We ran MS-PBEl on Sc2HfGa (P4/mmm) and found that its average DOS within approximately ±0.2 eV of the Fermi level is 0.910 states/eV per atom.
When SrZnO₂ (R3̄m) is calculated with r2SCAN, the mean atomic volume is 19 Å^3/atom. As measured, SrZnO2 (Pnma) has a volume of 13.90 Å³/atom (diffraction).
We ran TASK on TiNb₃C₂N₂ (R3m) and found that its average DOS within approximately ±0.4 eV of the Fermi level is 0.289 states/eV per atom.
We ran rVV10 on a nanosheet of Bi₂In₂Sb₂Te₉ (C2/m) (2 ML) and found that its EA is 5.0 eV.
When Cs₂SnBrCl₃I₂ (Fmm2) is calculated with PBEsol, the frequency of the highest optical mode at Γ in the computed cell is 272.4 cm⁻¹ and the formation energy referenced to the I4/mmm phases of Cs₂SnBr₄I₂ and Cs₂SnCl₄I₂ is 1.775 meV atom⁻¹.
When LiBi₃O₄At₂ (Amm2) is calculated with PBEsol, the hole conductivity effective mass (directional harmonic mean) is 0.536 mₑ, the modulus of rigidity (Hill average) is 24.58 GPa, the E_Hill is 61.99 GPa, the polycrystalline Poisson's ratio ν (Hill average) is 0.261 and the longitudinal acoustic velocity (polycrystalline average) is 2.943 km s⁻¹.
When NbRhP (Pnma) is calculated with HISS, the average DOS within approximately ±0.4 eV of the Fermi level is 0.418 states/eV per atom.
We ran PBEsol on a neutral vacancy on the yttrium sublattice (V_Y) (next to 4 Cu and 8 Si) in YCuSi (Pmmm) (24-atom supercell) and found that its average DOS within approximately ±0.4 eV of the Fermi level is 0.535 states/eV per atom.
When WRuGe2 (Fm-3m) is calculated with PET-MAD-S 1.6 (machine-learned potential), the minimum optical phonon frequency ω_min at the Γ point (imaginary modes negative) is 128.9 cm⁻¹.
When RuIn₃ (100) (P4₂/mnm) (film thickness 10.5 Å) is calculated with r2SCAN, the average nearest-neighbor distance ⟨dNN⟩ is 2.670 Å, the height difference between the highest and lowest nuclei in the film is 8.918 Å and the min. internuclear distance is 2.551 Å.
When a neutral P vacancy in CsZn4P2As (P4/mmm) (32-atom cell, from the pure elements) is calculated with MS0 (remark: doubtful: it includes the strain energy of another functional's geometry), the ΔEf is 2.1 eV.
We ran HSEsol on GdRu₂B₂ (010) (Fddd) (film thickness 4.4 Å) and found that its calculated electronic band gap is 0.0 eV.
We ran r2SCAN+SOC on a neutral hydrogen interstitial defect (Hᵢ) in VRh₆Al (P4/mmm) (pure-element reservoirs, 32-atom supercell) and found that its ΔEf is 0.0 eV.
When a neutral vacancy on the tungsten sublattice (V_W) in Nb₄WC₂N₃ (P6̄m2) (pure-element reservoirs, 40-atom supercell) is calculated with r2SCAN+SOC, the ΔEf is 3.3 eV.
We ran PBEsol on a neutral hydrogen interstitial defect (Hᵢ) in USbTe (P4/nmm) (24-atom supercell) and found that its maximum host-atom displacement is 0.178 Å.
When a neutral N-on-Cu antisite in Ca2CuN2 (I4/mmm) (25-atom cell, from the pure elements) is calculated with MACE-MPA-0 (machine-learned potential), the ΔEf is -1.7 eV.
When a phosphorus substitutional on oxygen (P_O) (next to 4 In) in ordered In₁.₅Al₀.₅O₃ (P6̄m2) (1 out of 18) is calculated with HSE06, the calculated largest Eg near the Fermi energy is 0.668 eV, the net spin magnetic moment per cell is 1 μ_B and the maximum spin magnetic moment on a single atom is 0.329 μ_B.
We ran HSE12s on a nanosheet of PtSe₂ (R3̄m) (2 ML) and found that its calculated direct gap Eg,dir is 1.764 eV.
We ran r2SCAN on a neutral Cr vacancy (site 2 of 2) in Cr3Mn3O8 (C2/m) (28-atom cell, from the pure elements) (remark: not the ground state) and found that its ΔEf is 4.9 eV.
We ran OFR2 on a silver substitutional on platinum (Ag_Pt) in B20 PtAl (1 out of 16) and found that its average DOS within approximately ±0.4 eV of the Fermi level is 0.130 states/eV per atom.
When a nickel substitutional on cobalt (Ni_Co) in ZrIrCo₄ (F4̄3m) (1 out of 16) is calculated with r2SCAN (remark: doubtful: it includes the strain energy of another functional's geometry), the energy of substitution is 0.0 eV.
When an iron substitutional on cobalt (Fe_Co) in Co₂Pt₇ (Fmmm) (1 out of 6) is calculated with PBEsol, the average DOS within approximately ±0.4 eV of the Fermi level is 1.047 states/eV per atom, the near-EF spin polarization is -29.36 %, the net spin magnetic moment per cell is 19.64 μ_B and the maximum spin magnetic moment on a single atom is 3.146 μ_B.
We ran r2SCAN+SOC on a neutral vacancy on the aluminum sublattice (V_Al) (4-fold site) in Sr₂Au₄Al₃Ge (P4̄m2) (40-atom supercell) and found that its average DOS within approximately ±0.4 eV of the Fermi level is 0.388 states/eV per atom.
When a neutral vacancy on the lithium sublattice (V_Li) in LiSr₂AgO₄ (P4/mmm) (32-atom supercell) is calculated with r2SCAN, the average outward breathing displacement of the defect's nearest neighbours is 0.046 Å and the maximum host-atom displacement is 0.053 Å.
We ran optB86b-vdW on WSeTe (Pmmn) (remark: doubtful: it includes the strain energy of another functional's geometry) and found that its formation energy from the elements is -0.3 eV/atom.
When a (110)-oriented film of Sc₂PtPd (thickness ~9 Å, Ni replacing the outermost Pd atoms) is calculated with LDA, the electron work function is 3.8 eV.
We ran BEEF-vdW on HfZrTi₆Mn₄ (I4/mmm) and found that its mean atomic volume is 15 Å^3/atom.
We ran PBEsol on an indium substitutional on mercury (In_Hg) in Cu₂HgSiSeTe₃ (Cm) (1 out of 4) and found that its average DOS within approximately ±0.4 eV of the Fermi level is 0.122 states/eV per atom.
When a zinc substitutional on mercury (Zn_Hg) in zinc blende HgSe (1 out of 16) is calculated with HSE06 (remark: doubtful: it includes the strain energy of another functional's geometry), the energy of substitution is -1.0 eV.
We ran r2SCAN on a neutral O vacancy (3-fold site) in Hf3SiO8 (P-43m) (48-atom cell, from the pure elements) and found that its ΔEf is 6.6 eV.
When the (110) surface of tetragonal GeP (I4mm) (7.5 Å film) is calculated with HISS, the calculated electronic band gap is 0.0 eV. Experiment gives bulk GeP (C2/m) a band gap of 0.9 eV.
We ran BLYP on L12 TiAl₃ and found that its average DOS within approximately ±0.4 eV of the Fermi level is 0.548 states/eV per atom.